DFT results

| crystal | symmetry | system | theory | remark | result | lab value |
|---|---|---|---|---|---|---|
| orthorhombic Y3LuN2Bi2 | Imma | - | MACE-MPA-0 (machine-learned potential) | - | isotropic aggregate VS 1.996 km/s; Debye temperature derived from elastic moduli 233.5 K | - |
| monoclinic CsAuTeSe2(0 0 1) slab | C2/c | 3.6 Å slab | HSE06 | - | theoretical lowest direct bandgap 2.677 eV | - |
| monoclinic Mg3Y4Ru2(1 1 0) slab | P2/m | 10.2 Å slab | AM05 | - | DOS near EF (about ±0.2 eV) 0.777 states/eV per atom | - |
| monoclinic Ga5AlAsSb5 | Pm | neutral F interstitial (F_i), 24 atoms per supercell, pure elements as reference | LDA | doubtful: it includes the strain energy of another functional's geometry | energy of formation -2.60 eV | - |
| monoclinic Zn2Ti3O8 | C2/m | Sb dopant on a Zn site (SbZn), sublattice concentration 1/4 | HSE06 | - | unit-cell parameter a 10.83 angstrom; unit cell dimension b 5.942 angstrom; cell length c 5.066 angstrom; ⟨dNN⟩ (dopant site, 4-fold coordination) 2.142 angstrom; volume change per atom 3.937 % | - |
| monoclinic La6As2SbP3 | C2/m | - | BEEF-vdW | - | DOS near EF (about ±0.4 eV) 0.168 states/eV per atom | - |
| monoclinic BaWN3 | C2/m | P dopant on a N site (PN) (next to 1 N), sublattice concentration 1/18 | HSE06 | - | theoretical max. energy gap near EF 1.935 eV; theoretical E_LUMO − E_HOMO 1.935 eV | - |
| rhombohedral CoNi2Al4(0001) slab | R-3m | 6.5 Å slab | r²SCAN+rVV10 | - | surface energy per unit area 1.99 J m⁻² | - |
| monoclinic Ba2PdPH | P2_1/m | - | PBEsol | - | theoretical lowest direct bandgap 0.482 eV | - |
| monoclinic Co4Pd3Pt | Cm | - | PBEsol | - | DOS near EF (about ±0.4 eV) 1.051 states/eV per atom; spin polarisation of the electronic states near the Fermi level -69.55 %; largest local spin magnetic moment μ_spin 1.898 μB | - |
| tetragonal Hf5PtZn4 | P4/mmm | - | r²SCAN+SOC | - | DOS near EF (about ±0.4 eV) 0.515 states/eV per atom | - |
| orthorhombic ordered Mg0.5Hg0.5Te(1 0 0) slab | Pmn2_1 | 4.6 Å slab | WC | - | IP 5.43 eV | - |
| orthorhombic VFePt2(1 0 0) slab | Pmmn | 8.6 Å slab | r2SCAN | doubtful | DOS near EF (about ±0.2 eV) 0.609 states/eV per atom; spin polarisation of the electronic states near the Fermi level -47.80 %; largest local spin magnetic moment μ_spin 3.136 μB | - |
| HCuOF | P21/c | Ag substituting for Cu, 1 in 8 | TM | doubtful: the moment doesn't fit the electron count, so bands are partly filled on this k-mesh | total magnetic moment per cell 1.016 μB; largest local spin magnetic moment μ_spin 0.671 μB | - |
| orthorhombic ScPdGa(0 0 1) slab | Pnma | 3.7 Å slab | HSE06 | - | theoretical energy band gap 0.00 eV | - |
| monoclinic Zr2CoGa(0 1 0) slab | P2_1/m | 11.3 Å slab | r2SCAN | - | surface energy per unit area 1.89 J m⁻² | - |
| RbInSe2 | C2/m | - | SevenNet-l3i5 (machine-learned potential) | - | atomic volume 29.8 Å³ per atom | RbInSe2 (C2/c): volume 32.77 Å³/atom (diffraction) |
| tetragonal SrMoNiP2 | I-4m2 | - | HSE06 | doubtful: it includes the strain energy of another functional's geometry | formation enthalpy -0.82 eV per atom | - |
| orthorhombic ordered PbS0.25Se0.75 | Imm2 | Sb dopant on a Pb site (SbPb) (site 2 of 3), sublattice concentration 1/16 | PBEsol | - | unit-cell parameter a 6.040 angstrom; unit cell dimension b 12.09 angstrom; cell length c 6.063 angstrom; ⟨dNN⟩ (dopant site, 6-fold coordination) 2.927 angstrom; volume change per atom -0.341 % | - |
| HfSn3S8 | R-3m | - | PBEsol | - | atomic volume 23.0 Å³ per atom | - |
| tetragonal Sr2CoAuN | P4/mmm | neutral Co vacancy defect (VCo), 30-atom simulation cell | r²SCAN+rVV10 | doubtful: the cells may be in different spin or electronic states, so their differences needn't come from the stated change | DOS near EF (about ±0.4 eV) 0.375 states/eV per atom | - |
| orthorhombic ordered MoS1.5Se0.5 | Pmc2_1 | two-dimensional (2D) nanosheet, 2-layer | r²SCAN+D3(BJ) | - | theoretical lowest direct bandgap 1.361 eV | - |
| Hf2Ni3CuAl2 | P3m1 | (11-20) surface, 8.2 Å film | HSE06 | - | theoretical energy band gap 0.00 eV | - |
| Ga6P2As3Sb | Pmm2 | neutral Ga vacancy (site 3 of 4), 24-atom cell, from the pure elements | PET-MAD-S 1.6 (machine-learned potential) | - | energy of formation 3.90 eV | - |
| monoclinic lithium cuprate (Li2CuO2) | C2/m | N dopant on an O site (NO), sublattice concentration 1/12 | optPBE-vdW | doubtful: it includes the strain energy of another functional's geometry | substitution energy 4.00 eV | - |
| CrPd4 | - | (001)-oriented film, roughly 8 angstroms thick | r2SCAN | not the ground state | E_vac − EF 4.80 eV | - |
| monoclinic Ga4AlAsSb4 | Cm | - | PBEsol | - | DOS near EF (about ±0.4 eV) 0.051 states/eV per atom | - |
| hexagonal Sc2Ni3Zn | P6_3/mmc | - | optB88-vdW | - | DOS near EF (about ±0.4 eV) 0.665 states/eV per atom | - |
| hexagonal Hf4C2SbTe | P-6m2 | Si dopant on a Sb site (SiSb), sublattice concentration 1/4 | PBEsol | - | substitution energy 0.26 eV | - |
| B2 IrAl | - | Au dopant on an Al site (AuAl), sublattice concentration 1/16 | optB88-vdW | - | DOS near EF (about ±0.4 eV) 0.215 states/eV per atom | - |
| trigonal Ti3Mo3Ge2Si | P31m | neutral antisite Ti on the Ge sublattice (TiGe), 27-atom simulation cell | LDA | - | DOS near EF (about ±0.4 eV) 0.781 states/eV per atom | - |
| orthorhombic Ag5Cu4(0 1 0) slab | Fmm2 | 17.6 Å slab | r²SCAN+SOC | doubtful: it includes the strain energy of another functional's geometry | surface energy per unit area 1.09 J m⁻² | - |